{"formula": "AgInTe2", "sg": "R3m", "experimental value": "AgInTe2 (I-42d): formation enthalpy = -115.1 kJ/mol, or -0.2982 eV/atom (powder, 298 K, solid-state EMF at 420-489 K)", "xc": "PW91", "remark": "doubtful: it includes the strain energy of another functional's geometry", "formation energy [eV/atom]": -0.2}
{"formula": "cobalt monoselenide", "sg": "P6₃/mmc, #194", "case": "(101̄0) face, 12.3 Å slab", "xc": "LDA", "remark": "doubtful: it includes the strain energy of another functional's geometry", "surface energy [J/m2]": 0.8}
{"formula": "Sn₂PtS₃Se₃", "sg": "Cm, #8", "case": "isolated sheet, 2-layer stack", "xc": "r²SCAN", "remark": "doubtful", "electron affinity [eV]": 4.8}
{"formula": "HfZrSe4", "sg": "R-3m", "case": "(11-20) surface, 5.0 Å film", "xc": "GGA-PBEsol", "remark": "doubtful", "work function [eV]": 4.8}
{"formula": "PbSi₃C₄", "sg": "P4̄3m, #215", "xc": "PW91", "calculated band gap [eV]": 2.1}
{"formula": "In2AlSb3", "sg": "I-4m2", "case": "(100) surface, 9.1 Å film", "xc": "rev-vdW-DF2", "remark": "doubtful: it includes the strain energy of another functional's geometry", "surface energy [J/m2]": 0.5}
{"formula": "Ti3CN2", "sg": "Immm", "case": "(001) surface, 18.2 Å film", "xc": "GGA-PBE", "surface energy [J/m2]": 2.6}
{"formula": "YGe₂SbTe₅", "sg": "P3m1, #156", "xc": "r²SCAN", "calculated widest gap near the Fermi level [eV]": 0.510, "calculated gap between filled and empty levels [eV]": 0.510}
{"formula": "Ti₂SiGe", "sg": "Pmn2₁, #31", "case": "(100) face, 9.2 Å slab", "xc": "rSCAN", "remark": "doubtful: it includes the strain energy of another functional's geometry", "surface energy [J/m2]": 1.7}
{"formula": "ScInN₂", "sg": "Pmmn, #59", "case": "(010) face, 9.1 Å slab", "xc": "GGA-PBEsol", "mean distance to the nearest neighbour [Å]": 2.230, "distance between the film's outermost nuclei [Å]": 6.918, "shortest distance between two atoms [Å]": 2.155}
{"formula": "15R-zinc(II) sulfide", "case": "(112̄0) face, 5.8 Å slab", "xc": "GGA-PBE", "mean distance to the nearest neighbour [Å]": 2.294, "distance between the film's outermost nuclei [Å]": 4.112, "shortest distance between two atoms [Å]": 2.262}
{"formula": "InGaAs₂", "sg": "P3m1, #156", "xc": "r²SCAN", "volume [Å³/atom]": 26}
{"formula": "InAlN₂", "sg": "I4̄2d, #122", "case": "(110) face, 6.6 Å slab", "experimental value": "Al0.5In0.5N (alloy, wurtzite, P63mc): optical gap = 2.56 eV (film, sputtered on sapphire, degenerate n-type 10^20-10^21 cm-3, Burstein-Moss shifted)", "xc": "PBE+rVV10L", "calculated band gap [eV]": 1.0}
{"formula": "WPtTe₄", "sg": "P2₁/m, #11", "xc": "PET-OMat-S (machine-learned potential)", "remark": "doubtful: it includes the strain energy of another functional's geometry", "formation energy [eV/atom]": -0.2}
{"formula": "In3GaN4", "sg": "Cm", "xc": "r²SCAN", "mean distance from Ga to its 4 nearest neighbours [Å]": 1.985}
{"formula": "InGaSe2", "sg": "R3m", "xc": "PBE+D3(BJ)", "volume [Å³/atom]": 27}
{"formula": "HgBa2CuO4", "sg": "P4/mmm", "case": "neutral O interstitial, 32-atom cell", "xc": "GGA-PBEsol", "largest shift of a host atom [Å]": 0.208}
{"formula": "orthorhombic barium dichloride", "case": "(001) face, 14.0 Å slab", "xc": "PBEsol+D3", "electron affinity [eV]": 1.6}
{"formula": "calcium subnitride", "sg": "R3̄m, #166", "case": "(112̄0) face, 5.3 Å slab", "experimental value": "Ca2N (R-3m): work function = 2.6 eV (plane perpendicular to the anionic electron layer)", "xc": "LDA", "work function [eV]": 2.6}
{"formula": "Rb2CdHgF6", "sg": "Fm-3m", "xc": "RPBE", "remark": "doubtful: the cell and its end members may not have kept one structure", "energy of mixing from RbCdF3 and RbHgF3 in the Pm-3m structure [meV/atom]": -2.256}
{"formula": "ScAl₃C₃", "sg": "P6₃/mmc, #194", "case": "silicon on the aluminum site (SiAl) (4-fold site), sublattice concentration 1/18", "xc": "optB88-vdW", "remark": "doubtful: it includes the strain energy of another functional's geometry", "substitution energy [eV]": 0.8}
{"formula": "zirconium oxide", "sg": "Ccce, #68", "case": "nitrogen on the oxygen site (NO), 1-in-16 doping, with -3.6% equibiaxial strain parallel to (110)", "xc": "SevenNet-0 (machine-learned potential)", "substitution energy [eV]": 4.9}
{"formula": "GeSiO₄", "sg": "Cmmm, #65", "case": "neutral germanium vacancy defect (VGe), supercell size: 24 atoms, reference: pure elements", "xc": "r²SCAN", "remark": "doubtful: it includes the strain energy of another functional's geometry", "formation energy [eV]": 11.6}
{"formula": "fluorite-type strontium dichloride", "sg": "Fm3̄m, #225", "experimental value": "volume = 28.23 Å³/atom (diffraction)", "xc": "GGA-PBE", "volume [Å³/atom]": 30}